Simulation summary

compound  symmetry  method  finite-temperature volume V at 300 K (DFT-PBEsol, vibrations included) [Å³ per atom]  lab value
B2 ScCd  -  PBEsol, at 300 K with vibrations  21.43  -
Sr2PmAlO5  P4mm  PBEsol, at 300 K with vibrations  13.48  -
Hf₃AlN  Cmcm, #63  PBEsol, at 300 K with vibrations  16.48  -
Li₃Tl₂Pb  P-3m1, #164  PBEsol, at 300 K with vibrations  21.28  -
TbCd  Pm-3m, #221  PBEsol, at 300 K with vibrations  25.45  volume = 26.03 Å³/atom (diffraction)
YbAu  Pm-3m, #221  PBEsol, at 300 K with vibrations  22.26  volume = 22.62 Å³/atom (diffraction)
ScNb4GaSi3  Pc  PBEsol, at 300 K with vibrations  16.35  -
Zr₃As  Pnma, #62  PBEsol, at 300 K with vibrations  20.37  -
La₂NiGa₁₀  I4/mmm, #139  PBEsol, at 300 K with vibrations  18.77  -
UPt4Ge12  Im-3  PBEsol, at 300 K with vibrations  18.67  -
VAl₃B₄  R-3m, #166  PBEsol, at 300 K with vibrations  10.37  -
HfTiC₂  R-3m, #166  PBEsol, at 300 K with vibrations  11.18  -
Al₃Ge₅Si₂As₂  P-4m2, #115  PBEsol, at 300 K with vibrations  22.57  -
CaTl₃  Pm-3m, #221  PBEsol, at 300 K with vibrations  27.81  volume = 27.54 Å³/atom (diffraction)
BaRu4Sb12  Im-3  PBEsol, at 300 K with vibrations  23.89  -
Mn₄BeB₄  Immm, #71  PBEsol, at 300 K with vibrations  7.99  -
barium silicide (BaSi₂)  P4₃32, #212  PBEsol, at 300 K with vibrations  24.97  BaSi2 (P-3m1): volume = 25.20 Å³/atom (diffraction)
SrAu₄In₂  I4/mmm, #139  PBEsol, at 300 K with vibrations  21.37  -
Zr₂RuSi₂  P4/mbm, #127  PBEsol, at 300 K with vibrations  16.46  -
GdMn₂B₆  Immm, #71  PBEsol, at 300 K with vibrations  8.91  -
Ca3Au6Ga5  Immm  PBEsol, at 300 K with vibrations  19.51  -
Li₆AuZn  Fm-3m, #225  PBEsol, at 300 K with vibrations  16.24  -
Ni₃Ga₄Si₃  Im-3m, #229  PBEsol, at 300 K with vibrations  14.06  -
HgInSbTe  R3m, #160  PBEsol, at 300 K with vibrations  34.80  -
SrCaHg₆  P-6m2, #187  PBEsol, at 300 K with vibrations  25.39  -
B2 LaMg  -  PBEsol, at 300 K with vibrations  30.26  volume = 31.05 Å³/atom (diffraction)
ZrTiN₂  R-3m, #166  PBEsol, at 300 K with vibrations  10.66  -
NbPdPt  Imm2, #44  PBEsol, at 300 K with vibrations  15.51  -
Hf3ZrHg5  I4mm  PBEsol, at 300 K with vibrations  20.49  -
Yb₃Mg  Pm-3m, #221  PBEsol, at 300 K with vibrations  30.67  -
NdScNiAs2  P63mc  PBEsol, at 300 K with vibrations  19.45  -
Zn₇Al  Fm-3m, #225  PBEsol, at 300 K with vibrations  14.83  -